Calculated properties

Experimentally, AlF3 (phase not stated) has a thermal conductivity of 0.31 W/(m K) (cross-plane, 0.194-0.544 um film on sapphire).
Q: What does r²SCAN give for AlF3 (aluminum fluoride) in Im-3 (temperature: 300, grain: 20)?
A: The c-axis lattice thermal conductivity at 300 K from the Boltzmann transport equation with r2SCAN is 15.19 W/(m K).

Measurements on BeH2 (Ibam) find a volume of 8.09 Å³/atom (diffraction).
Task: estimate the rev-vdW-DF2 result for BeH2 (beryllium hydride) in Cmce.
Answer: atomic volume 6.4 Å^3/atom

Task: estimate the HSE result for BeSiO3 in Ibam (temperature: 300, grain: 20).
Answer: κL along the highest-κL direction (BTE, HSE06, 300 K) 37.20 W/(m K), mean phonon thermal conductivity κph at 300 K for isotopically pure material (Boltzmann transport, HSE06) 31.21 W/(m K), fractional four-phonon scattering rate Γ4/Γ_tot of heat-carrying phonons at 300 K from the HSE06 Boltzmann transport equation (BTE) 9.5 %, Λ50 at 300 K (phonon BTE, HSE06) 95.3 nm, lattice contribution to the a-axis thermal conductivity at 300 K (HSE06 + BTE) 37.20 W/(m K) and lattice thermal conductivity along the b axis at 300 K from the Boltzmann transport equation with HSE06 25.69 W/(m K)

Task: estimate the r²SCAN result for Ag2CdO4 (silver cadmium oxide) in I4_1/amd.
Answer: formation energy from the elements -0.35 eV/atom

Task: estimate the r²SCAN result for pyrochlore samarium pyrogermanate.
Answer: formation energy from the elements -2.77 eV/atom

Q: What does r2SCAN+rVV10 give for the (11-1) surface of Li3Nd2(BO3)3 in P21/c?
A: The surface energy γ is 1.07 J/m^2.

Q: What does r²SCAN give for B2AsP in R3m (carriers: holes, per-atom: 0.1)?
A: The superconducting critical temperature Tc at a hole concentration of 0.1 per atom in r2SCAN is 1.9 K, the r2SCAN superconducting transition temperature from anisotropic theory with 0.1 holes per atom is 1.9 K, the electron-phonon coupling strength calculated with r2SCAN at a hole concentration of 0.1 per atom is 0.40 and the logarithmic average frequency of the Eliashberg function α²F(ω) from r2SCAN with 0.1 doped holes per atom is 50.2 meV.

Task: estimate the r²SCAN result for V6GeAs in Pm-3.
Answer: calculated density 7.15 g/cm3, energy relative to competing phases -5 meV per atom, cohesive energy Ec 4.79 eV/atom and DOS at the Fermi level 0.98 per eV per atom

Task: estimate the the Bethe-Salpeter equation for an X-ray absorption spectrum (on r2SCAN's bands) result for Ga3OCl5 in P-1.
Answer: BSE absorption cross-section at the first O K-edge peak 3.10 Mb

Task: estimate the r²SCAN result for LuCuMgTe3 (lutetium copper magnesium telluride) in R3m.
Answer: atomic volume 29.5 Å^3/atom

Task: estimate the r²SCAN result for CsGaP2 (cesium gallium phosphide) in P2_1 (temperature: 300).
Answer: lattice thermal conductivity along the most conductive direction at 300 K (BTE, r2SCAN) 2.24 W/(m K), κL (avg., isotopically pure, 300 K, r2SCAN-BTE) 1.75 W/(m K), τ_4ph⁻¹/τ_tot⁻¹ for heat-carrying modes (r2SCAN-BTE, T = 300 K) 7.8 %, cutoff MFP giving half of the total lattice thermal conductivity at 300 K by the BTE with the r2SCAN meta-GGA 15.5 nm, a-axis lattice thermal conductivity at 300 K (r2SCAN, phonon BTE) 2.24 W/(m K) and b-axis κl at T = 300 K obtained by solving the BTE with the r²SCAN functional 2.19 W/(m K)

Q: What does fully quasi-harmonic phonons in HSE06 (with r2SCAN's k-mesh correction) give for BaY2Si3O10 in P2_1/m?
A: The HSE06 fully quasi-harmonic mean linear CTE at 300 K is 5.0 ppm/°C.

Task: estimate the r²SCAN result for Ti2Ta3Ge3 (titanium tantalum germanide) in P6_3/mcm.
Answer: formation energy from the elements -0.52 eV/atom

Q: What does r²SCAN give for Ni3ZnN (nickel zinc nitride) in Pm-3m?
A: The spectral width of the hyperbolic region is 0.00 eV, the metric chroma (C*) is 11, the lightness in CIE L*a*b* colour space is 68, the CIELAB a* is 6, the b* is 9 and the lowest principal plasma energy is 3.73 eV.

Q: What does r²SCAN give for CuCrO2 in R-3m (temperature: 300)?
A: The τ_4ph⁻¹/τ_tot⁻¹ for heat-carrying modes (r2SCAN-BTE, T = 300 K) is 15.7 %, the cutoff MFP giving half of the total lattice thermal conductivity at 300 K by the BTE with the r2SCAN meta-GGA is 144.8 nm and the lattice thermal conductivity enhancement on isotopic purification at 300 K (r2SCAN) is 3.3 %.

Task: estimate the r²SCAN result for chalcopyrite zinc silicon phosphide in I-42d.
Answer: a-axis lattice thermal conductivity at 300 K (r2SCAN, phonon BTE) 27.56 W/(m K), b-axis κl at T = 300 K obtained by solving the BTE with the r²SCAN functional 27.56 W/(m K), c-axis lattice thermal conductivity at 300 K from the Boltzmann transport equation with r2SCAN 27.88 W/(m K), cutoff MFP giving half of the total lattice thermal conductivity at 300 K by the BTE with the r2SCAN meta-GGA 513.3 nm, κL (avg., isotopically pure, 300 K, r2SCAN-BTE) 28.63 W/(m K) and τ_4ph⁻¹/τ_tot⁻¹ for heat-carrying modes (r2SCAN-BTE, T = 300 K) 6.0 %